Computed values

compound & symmetry & system & functional & remark & theoretical Eg (direct) [eV] & measured \\
\hline
Cd₃Se₂Te & Fdd2 & - & HSE06 & - & 1.387 & - \\
Al₂BAs₃ & Imm2 & - & HSE06 & - & 1.735 & - \\
UO3 & P212121 & - & HSE06 & - & 4.080 & UO3 (P21): band gap 2.17 eV (experimental value quoted from Idriss) \\
cadmium telluride & Pbca & - & WC & - & 0.718 & CdTe (sphalerite, F-43m): band gap 1.5 eV (at Γ) \\
KTcO3 & P21/m & (001) surface, 19.6 Å film & HSE06 & - & 2.521 & - \\
Al₂GaInP₄ (100) surface & I4̄2m & 8.4 Å film & HSE12 & - & 1.998 & - \\
TlSe-type In₀.₅Ga₀.₅Te (100) surface & - & 16.5 Å film & LDA & doubtful: the gap is so narrow that the bands may be crossed or inverted & 0.136 & - \\
anatase TiO2 & I41/amd & (110) surface, 6.7 Å film & HSE06 & - & 3.724 & bulk TiO2 (anatase, I41/amd): smallest direct gap 3.5 eV \\